Computed values

When MnCoAl₄ in F222 is calculated with r2SCAN meta-GGA, the volume is 12.8 Å³ per atom.
We ran r2SCAN+rVV10 on Rb₂GeSe₃ in C2/m and found that its volume is 33.5 Å³ per atom. Measurements on it find a volume of 33.99 Å³/atom (diffraction).
When 3R-WS2 in R3m is calculated with r2SCAN+rVV10, the volume is 18.1 Å³ per atom. Experimentally, it has a volume of 17.74 Å³/atom (diffraction).
When Td-TaIrTe₄ is calculated with optB86b-vdW, the volume is 26.3 Å³ per atom.
When BeZnAl₆As₈ in F4̄3m is calculated with r2SCAN meta-GGA, the volume is 22.1 Å³ per atom.
We ran r2SCAN meta-GGA on GdRuSi in P4/nmm and found that its volume is 19.6 Å³ per atom. In the lab, it shows a volume of 19.11 Å³/atom (diffraction).
We ran r2SCAN meta-GGA on Sr₃SiO₅ in P4/ncc and found that its volume is 14.5 Å³ per atom. In experiments on it, the volume is 14.32 Å³/atom (diffraction).
We ran r2SCAN+U on Bi₂CoAlO₆ in R3 and found that its volume is 11.1 Å³ per atom.
We ran r2SCAN meta-GGA on MoAs in I4₁md and found that its volume is 16.2 Å³ per atom.
When Li₂PbCl₆ in R3̄ is calculated with r2SCAN+rVV10, the volume is 22.9 Å³ per atom.
We ran rev-vdW-DF2 on SnO₂ in P3̄m1 and found that its volume is 13.7 Å³ per atom. Measurements on SnO2 (P42/mnm) find a volume of 11.91 Å³/atom (diffraction).
When AsI₃ in R3̄ is calculated with HSE06+D3, the volume is 35.7 Å³ per atom. When AsI3 (R-3) is measured, the volume is 40.19 Å³/atom (diffraction).
When Tl₂Cu₂SiS₄ in C2/c is calculated with r2SCAN+rVV10, the volume is 23.4 Å³ per atom.
We ran r2SCAN meta-GGA on Y₂BiO₂ in I4/mmm and found that its volume is 20.2 Å³ per atom.
When MnRuAs in P6̄2m is calculated with r2SCAN meta-GGA, the volume is 14.8 Å³ per atom. As measured, MnRuAs (P-62m) has a volume of 14.76 Å³/atom (diffraction).
We ran r2SCAN meta-GGA on K₂HfTeO₆ in Fm3̄m and found that its volume is 12.8 Å³ per atom.